Simulation summary

Calculations on Fe2ReOsO8 [P21/m] with PBE+U yield a maximum site-projected spin moment of 4.240 μB.
Calculations on CdMnTe2 [Cm] (+3.6% uniaxial strain along [010], other dimensions held) with GGA-PBEsol yield a maximum site-projected spin moment of 4.159 μB, an E_strained − E_unstrained of 7.867 meV per atom and a uniaxial stress σ (positive in tension) of 2.211 GPa.
With r2SCAN meta-GGA, we obtain for Cs2Ni2As2O7 [Imm2] a maximum site-projected spin moment of 1.860 μB.
Calculations on NaLiFe2F6 [Amm2] (magnetic ordering: ferromagnetic) with vdW-DF-cx yield a maximum site-projected spin moment of 3.657 μB.
With revPBE, we obtain for MnSe [I-4m2] (biaxially strained by -3.6% in the (110) plane) a maximum site-projected spin moment of 4.061 μB.
With GGA-PBE, we obtain for NaNdS2 [R-3m] (-1% biaxial strain in the (0001) plane) a maximum site-projected spin moment of 3.013 μB, an E_strained − E_unstrained of 1.526 meV per atom and a mean in-plane normal stress in the tension-positive convention of -1.009 GPa.
With GGA-PBEsol, we obtain for FePO3 [R3m] (biaxially strained by -1.5% in the (0001) plane) a maximum site-projected spin moment of 3.730 μB and a mean in-plane normal stress in the tension-positive convention of -3.847 GPa.
Calculations on orthorhombic perovskite CaCrO3 with PBE+U yield a maximum site-projected spin moment of 2.140 μB. Experimentally, it has an ordered moment of 1.2 μB (perovskite, for Cr, quoted experimental value).
With PBE+U, we obtain for GdMnSi2 [I41/amd] a maximum site-projected spin moment of 6.920 μB.
With r2SCAN meta-GGA, we obtain for RbLi2FeO3 [Cmcm] a maximum site-projected spin moment of 3.850 μB.
Calculations on Li5CoOF5 [Cmmm] with r2SCAN meta-GGA yield a maximum site-projected spin moment of 2.650 μB.
Calculations on MnS [Cmc21] (+1% strain applied along the [001] axis) with r2SCAN+rVV10 yield a maximum site-projected spin moment of 4.162 μB. In the lab, unstrained MnS (α, Fm-3m) shows an ordered moment of 5 μB (for Mn, 4.2 K).